Formula	Space group	Case	Method	Remark	Result	measured
HfTaSi	Pnma	-	SevenNet-l3i5 (machine-learned potential)	-	E_f -0.67 eV atom⁻¹	-
rock-salt SnSe	Fm-3m	-1% biaxial strain in the (001) plane	PBE	-	total energy per atom referenced to zero strain 2.395 meV/atom; mean in-plane stress σ∥ (positive = tensile) -1.420 GPa	-
half-Heusler BiPtDy	-	-	LDA (VWN)	-	magnetic moment 1.61 μB/atom	-
NiCu3Al4	Pmmm	+3.6% uniaxial strain along [100]	PBEsol	-	a-axis lattice constant 2.997 Å; unit-cell edge length b 4.098 Å; c lattice constant 8.202 Å; D_calc 5.890 g/cc; average nearest-neighbor distance 2.516 Å; min. Al–1NN distance 2.486 Å	-
Al₅Cu	P3̄m1, No. 164	-4.5% uniaxial deformation along [0001]	MACE-MPA-0 (machine-learned potential)	-	volume 15.3 Å³ per atom	-
GaInS₂	Pm, No. 6	-	PET-MAD-S 1.6+D3(BJ) (machine-learned potential)	without LO-TO splitting	ω_max(Γ) 352 cm-1	-
Pt₃Zn₂La	Cmmm, No. 65	uniaxially strained by +1.6% along [010], zero transverse strain	PBEsol	-	average nearest-neighbor distance 2.705 Å; min. Pt–1NN distance 2.618 Å; maximum first-shell bond length around platinum 3.415 Å	-
Ru3Ni	P-6m2	+2% biaxial strain in the (0001) plane	PET-OMat-S (machine-learned potential)	without LO-TO splitting	ω_max(Γ) 269 cm-1	-
BaCaHfZrO6	I-4	+0.5% biaxial strain in the (100) plane	MACE-MPA-0 (machine-learned potential)	-	volume 14.3 Å³ per atom	-
alpha-Ti	-	(0001) plane strained biaxially by +0.8%	r2SCAN	-	DOS near EF (about ±0.2 eV) 0.839 states/eV per atom; average vF 3.365 10⁵ m/s	-
Fe3In2	R-3m	+1% biaxial strain in the (0001) plane, other dimensions held	vdW-DF-C09	-	DOS near EF (about ±0.2 eV) 0.867 states/eV per atom; spin polarisation of the electronic states near the Fermi level -49.09 %; max. atomic spin moment ms 2.039 Bohr magnetons	-
AlScO₃	C2/m, No. 12	(001) plane strained biaxially by +4.5%	PBEsol	-	volume 12.0 Å³ per atom	unstrained AlScO3 (Pnma): volume 9.30 Å³/atom (283 K, diffraction)
TiWHf₂O₈	Pm, No. 6	-	PBEsol	-	E_f -3.02 eV atom⁻¹	-
In₂Cu₂SSe₃	C2, No. 5	-	LDA	without LO-TO splitting	ω_max(Γ) 307 cm-1	-
K2Mn2Ge2O7	P-31m	-	r2SCAN	-	max. atomic spin moment ms 4.540 Bohr magnetons	-
AlScLa₂O₆	P4/mmm, No. 123	-	r2SCAN0	-	computed minimum direct band gap 5.472 eV	-
MgHfS3	P4mm	-	PET-OMAD-S+D3(BJ) (machine-learned potential)	-	volume 23.8 Å³ per atom	-
InAl2Sb2As	P3m1	at 6 GPa	PBE0@PBE	-	computed band gap Eg 1.84 eV	-
LiNa₂SbO₄	P6̄m2, No. 187	(0001) plane strained biaxially by +0.5%	PBEsol	-	total energy per atom referenced to zero strain 0.277 meV/atom; mean in-plane stress σ∥ (positive = tensile) 0.895 GPa	-
wurtzite AlP	-	(112̄0) plane strained biaxially by -3.6%	LAK	-	volume 19.8 Å³ per atom	-
Al₆WTa	P4/mmm, No. 123	-	r2SCAN+SOC	-	DOS near EF (about ±0.2 eV) 0.408 states/eV per atom	-
Ge₅Si₃	Pmm2, No. 25	-1.5% uniaxial deformation along [100]	Tersoff (force field)	-	volume 21.4 Å³ per atom	-
2H-SnS₂	P3̄m1, No. 164	applied [11̄00]–[0001] shear of +5.4%	PET-OMat-S+D3(BJ) (machine-learned potential)	-	lowest optical phonon frequency at Γ (imaginary shown as negative) 195.8 cm-1	-
anti-Ruddlesden-Popper Ca₄Sb₂O	I4/mmm, No. 139	-	HSE06@PBE	-	computed band gap Eg 1.70 eV	-